{"compound": "ordered BaZr0.5Ti0.5O3", "space_group": "P4/mmm, no. 123", "method": "PBE0", "calculated minimum direct band gap [eV]": 4.173}
{"compound": "Li2BiNbO6", "space_group": "Amm2, no. 38", "system": "+1.5% uniaxial strain along [010]", "method": "B3LYP", "calculated minimum direct band gap [eV]": 2.200}
{"compound": "GaAl3N4", "space_group": "P-43m", "system": "+5.4% shear strain between [001] and [110]", "method": "GW (G₀W₀@PBEsol)", "calculated minimum direct band gap [eV]": 4.513, "expt.": "GaAl3N4 (alloy, P63mc): band gap 5.2 eV (film, doped, 295 K, photoluminescence)"}
{"compound": "ordered Sc0.5Al0.5N", "space_group": "P4/mmm, no. 123", "method": "DFT-HSE06", "calculated minimum direct band gap [eV]": 1.816}
{"compound": "Sc3YAlN5", "space_group": "R3m, no. 160", "method": "r2SCANh", "calculated minimum direct band gap [eV]": 2.172}
{"compound": "rhombohedral CsGeCl3", "space_group": "R3m", "system": "+0.75% biaxial strain in the (0001) plane", "method": "GW (G₀W₀@LDA)", "calculated minimum direct band gap [eV]": 3.789}
{"compound": "NaYC2O6", "space_group": "C2", "system": "+1.6% uniaxial strain along [100]", "method": "HSE06@PBE", "calculated minimum direct band gap [eV]": 6.765}
{"compound": "ordered Sn0.5Si0.5O2", "space_group": "I41md, no. 109", "method": "HSE06@PBE", "calculated minimum direct band gap [eV]": 4.386}
{"compound": "GeSSe", "system": "freestanding sheet, on the lattice of SnSSe", "method": "DFT-HSE06", "calculated minimum direct band gap [eV]": 1.351}
{"compound": "SrBaZr2O6", "space_group": "P4/mmm", "method": "DFT-PBEsol", "calculated minimum direct band gap [eV]": 3.460}
{"compound": "Mg5ZnO6", "space_group": "P2/m", "method": "HSE06@PBE", "calculated minimum direct band gap [eV]": 5.434}
{"compound": "β-Ge3N4", "system": "+0.5% uniaxial strain along [1-100]", "method": "optB88-vdW", "calculated minimum direct band gap [eV]": 2.125}
{"compound": "PbCdSSe", "space_group": "R3m, no. 160", "system": "at 4 GPa", "method": "HSE06@PBE", "calculated minimum direct band gap [eV]": 1.377}
{"compound": "HfZrC2O8", "space_group": "I-4m2", "system": "at 6 GPa", "method": "HSE06@PBE", "calculated minimum direct band gap [eV]": 7.067}
{"compound": "ordered Zr0.25Hf0.75O2", "space_group": "Pmmm, no. 47", "method": "DFT-r2SCAN", "calculated minimum direct band gap [eV]": 4.180}
{"compound": "AlSb", "space_group": "F-43m, no. 216", "method": "DFT-HSE06", "calculated minimum direct band gap [eV]": 2.350, "expt.": "smallest direct gap 2.22 eV (300 K)"}
{"compound": "ordered Mg0.5Cd0.5S0.5Se0.5", "space_group": "Pmm2, no. 25", "system": "-2% biaxial strain in the (001) plane", "method": "DFT-HSE06", "calculated minimum direct band gap [eV]": 2.681}
{"compound": "ordered Hf0.5Ti0.5SiC2", "space_group": "P3m1, no. 156", "system": "-3% biaxial strain in the (0001) plane", "method": "DFT-PBE", "calculated minimum direct band gap [eV]": 0.979}
{"compound": "Sn3S5Se", "space_group": "Cm, no. 8", "system": "+0.75% shear strain between [100] and [010]", "method": "PBE+D3(BJ)", "remark": "doubtful: the k-points may have missed a band edge, or a crossing of bands", "calculated minimum direct band gap [eV]": 1.152}
{"compound": "TaCl2Br2", "space_group": "Cm, no. 8", "system": "at 3 GPa", "method": "HSE06@PBE", "calculated minimum direct band gap [eV]": 1.813}
{"compound": "MgInSe2I", "space_group": "P2/m", "method": "GW (G₀W₀@PBE)", "calculated minimum direct band gap [eV]": 1.564}
{"compound": "AgInSSe", "space_group": "Cc, no. 9", "method": "DFT-PBEsol", "remark": "doubtful: the gap is so narrow that the bands may be crossed or inverted", "calculated minimum direct band gap [eV]": 0.090}
{"compound": "ordered Si0.5Ge2.5N4", "space_group": "R-3m, no. 166", "system": "+4.5% shear strain between [11-20] and [1-100]", "method": "DFT-PBEsol", "calculated minimum direct band gap [eV]": 1.761}
{"compound": "ordered Mg0.5Zn0.5S0.75Se0.25", "space_group": "P3m1, no. 156", "method": "PW91", "calculated minimum direct band gap [eV]": 1.858}